DFT results

formula  space group  case  theory  remark  result  experiment
CsGaS₃  #14  neutral S monovacancy (site 2 of 3), 40-atom cell  HSE  -  mean outward displacement of first-shell atoms from the defect site -0.551 Å; max. displacement of host atoms 1.137 Å  -
MoO₄Zn  #14  substitutional Cr impurity at the Mo site, 1 in 4  GGA-PBEsol  -  substitution energy E_sub 1.04 eV  -
CaO₂ (1 0 0) surface  #33  7.0 Å film  HSE  -  computed lowest direct bandgap 4.169 eV  -
hexagonal La2O3  P-3m1  neutral O interstitial, 30-atom cell  HSE  -  computed largest gap near EF 5.107 eV; computed gap between the highest occupied and lowest unoccupied levels 5.107 eV  undoped La2O3 (P-3m1): band gap 5.5 eV (optical edge)
Al₃Ga₃PSb₅  #25  neutral Sb monovacancy (site 3 of 5), 24-atom cell, from the pure elements  r²SCAN  -  ΔEf 3.11 eV  -
Ag₂CO₃  #11  substitutional Te impurity at the Ag site, 1 in 12  GGA-PBEsol  doubtful: a label or description may not fit the structure that was computed  doped-site bond distance d_avg, averaged over the 3 nearest neighbours 2.383 Å  -
CrRu2  C2/m  (100) surface, 9.3 Å film  r²SCAN+rVV10  -  DOS near EF (about ±0.2 eV) 1.082 states/eV per atom  -
Ga₂InZr₂  #127  substitutional Ge impurity at the Ga site, 1 in 12  GGA-PBEsol  -  substitution energy E_sub 0.00 eV  -